Computed values

crystal, space group, system, theory, remark, result, experiment
C1 Mg1 N2, R-3m, uniaxial strain ∥ [0001]: -1%, PET-OMat-S (machine-learned potential), -, total energy per atom referenced to zero strain 1.135 meV atom⁻¹; σ_uniaxial (tensile > 0) -3.171 GPa, -
Co1 Nb5 W4, P4/mmm, -, HSE06, not the ground state; doubtful, mean atomic volume 16.2 Å³ per atom, -
S2 Se4 Sn3, P3m1, -, HSE06+D3(BJ), -, theoretical minimum direct band gap 1.728 eV, -
In1 Nb2 Rh2 Sb1, I-42d, -, MS2, doubtful: it includes the strain energy of another functional's geometry, formation enthalpy -0.47 eV/atom, -
C1 Cu1 Mn2, R-3m, -, PBEsol, -, formation enthalpy 0.10 eV/atom, -
Be1 Ge1 Na2 O4, I-4, -, HSE06, -, theoretical energy gap 5.78 eV, -
B5AlSb3As3, P3m1, -, mTASK, -, D(E) averaged from about 0.4 eV below to about 0.4 eV above EF 0.173 states/eV per atom, -
B1 C4 Li1 N4, P-43m, -, AM05, -, mean atomic volume 17.0 Å³ per atom, -
Bi1 K1 Mg2 Na1 Sb1, Aem2, -, M05-2X, -, theoretical minimum direct band gap 3.099 eV, -
Zn5HgS4Se2, P3m1, -, SevenNet-0 (machine-learned potential), -, lowest optical-branch frequency at the BZ center (negative for an imaginary mode) 26.19 1/cm, -
Bi5 La6 Sb1, C2/m, uniaxial strain ∥ [100]: -0.75%, r2SCAN, -, largest Sb–ligand distance in the first coordination shell 3.296 angstrom; mean ε_trans 0.229 %, -
Pt2 Sm1 Zn2, P4/mmm, -, PBEsol, doubtful, D(E) averaged from about 0.2 eV below to about 0.2 eV above EF 2.402 states/eV per atom, -
ordered PbSe0.25S0.75, Cmmm, -, r2SCAN, -, a-axis length 8.522 angstrom; lattice parameter b 12.05 angstrom; unit cell dimension c 4.262 angstrom; ρ 7.616 g/cc; mean NN distance 2.995 angstrom, -
MgCuAgZn6, Cm, -0.75% biaxial strain in the (010) plane, r2SCAN, -, mean atomic volume 14.5 Å³ per atom, -
CuMnZrS4, Imma, -, PBEsol+DMFT, -, long-time d-shell moment in the paramagnet (maximum over sites) 4.144 μ_B; max. instantaneous d moment 4.257 μ_B, -
Ag1 Al4 Ir1 Sc2, Amm2, -, TM, doubtful: it includes the strain energy of another functional's geometry, formation enthalpy -0.55 eV/atom, -
Bi1 Cd2 In1 O6, R3, -, rMGGAC, -, hole eff. mass (directional harmonic avg.) 2.253 mₑ, -
Cu2 Se1 Sn1 Te2, Cmc21, -, r2SCAN, -, formation enthalpy -0.21 eV/atom, -
Ca3 O6 W1, Fm-3m, at 3 GPa, LDA, -, mean atomic volume 12.8 Å³ per atom, Ca3 O6 W1 (P21/c) at ambient pressure: volume 12.91 Å³/atom (diffraction)
Ba2La2S5, Ima2, -, PBEsol, -, formation enthalpy -2.04 eV/atom, -
Cd1 Cu2 Ge1 S4, Aem2, -, HSE06, -, theoretical energy gap 1.46 eV, "Cd1 Cu2 Ge1 S4 (orthorhombic wurtzite-like, Pmn21): band gap 2.05 eV (quoted from earlier experiment)"
Ce2CN2O2, P-3m1, on the lattice of Yb2CN2O2, PBEsol, -, D(E) averaged from about 0.2 eV below to about 0.2 eV above EF 1.410 states/eV per atom; degree of spin polarisation around EF 78.21 %; largest atomic spin magnetic moment 0.820 μ_B, -
La2 Mn1 O6 Zn1, R-3, -, PBEsol, -, ρ 7.090 g/cc; mean NN distance 2.007 angstrom; a-axis length 5.525 angstrom; unit cell dimension c 13.13 angstrom; average distance from the Zn site to its 6 nearest neighbors 2.049 angstrom, -
Lu1 O6 Sb1 Zn2, R3, -, PBEsol, without LO-TO splitting, highest optical phonon frequency at Γ 691 1/cm, -